| formula | symmetry | case | functional | computed E_g^dir [eV] | energy relative to the unstrained structure [meV atom⁻¹] | shear stress τ [GPa] | observed |
|---|---|---|---|---|---|---|---|
| α-PbO2-type germania | Pbcn | +3.6% shear deformation between [001] and [010] | HSE06 | 4.080 | 5.145 | 5.029 | unstrained GeO2 (rutile, P42/mnm): band gap 4.68 eV (10 K, optical absorption) |